{"compound": "pyrochlore-type lanthanum zirconate", "method": "PBEsol", "V/N [Å³/atom]": 14, "expt.": "volume 14.26 Å³/atom (diffraction)"}
{"compound": "lithium silver chloride (Li₂AgCl₃)", "space_group": "No. 71", "system": "+1.6% isotropic strain within the (100) plane", "method": "PBE", "me* [m0]": 0.44}
{"compound": "ordered Ta₀.₂₅Nb₀.₇₅N", "space_group": "No. 166", "method": "PBE", "V/N [Å³/atom]": 11}
{"compound": "TaHf2NbSi4", "space_group": "Pmmm", "method": "MACE-MPA-0 (machine-learned potential)", "lowest zone-center optical phonon frequency (negative if imaginary) [cm^-1]": -65.18}
{"compound": "ordered Mg₀.₅Zn₀.₅O", "space_group": "No. 166", "system": "-1% isotropic strain within the (0001) plane", "method": "PBEsol", "V/N [Å³/atom]": 9}
{"compound": "Mo-Co-Al compound MoCoAl₂", "space_group": "No. 123", "method": "MACE-MPA-0 (machine-learned potential)", "lowest zone-center optical phonon frequency (negative if imaginary) [cm^-1]": 113.2}
{"compound": "tantalum titanium oxide (TaTiO₄)", "space_group": "No. 65", "method": "r2SCAN+rVV10", "net magnetization [Bohr magnetons per atom]": 0.1}
{"compound": "ordered Ge₀.₁₂₅Si₀.₈₇₅", "space_group": "No. 146", "system": "+0.8% isotropic strain within the (0001) plane", "method": "PBEsol", "calculated band-gap energy [eV]": 0.0}
{"compound": "BaAlGaO₃F₂", "space_group": "No. 190", "method": "SevenNet-l3i5 (machine-learned potential)", "remark": "without LO-TO splitting", "highest Γ-point phonon frequency [cm^-1]": 747}
{"compound": "rhenium tungsten sulfide (ReWS₄)", "space_group": "No. 6", "method": "PBE+D3(BJ)", "lattice constant a [Å]": 5.454, "unit-cell parameter b [Å]": 3.129, "c-axis length [Å]": 6.296, "density [g cm⁻³]": 8.041, "average nearest-neighbour interatomic distance [Å]": 2.391, "β (conventional cell) [°]": 106.7}
{"compound": "Ni2NH", "space_group": "P-4m2", "system": "at 16 GPa", "method": "PBEsol", "remark": "doubtful", "DOS near EF (about ±0.2 eV) [states/eV per atom]": 0.206}
{"compound": "Al-V compound AlV", "space_group": "No. 187", "system": "+1.5% isotropic strain within the (0001) plane", "method": "r2SCAN", "DOS near EF (about ±0.2 eV) [states/eV per atom]": 0.568}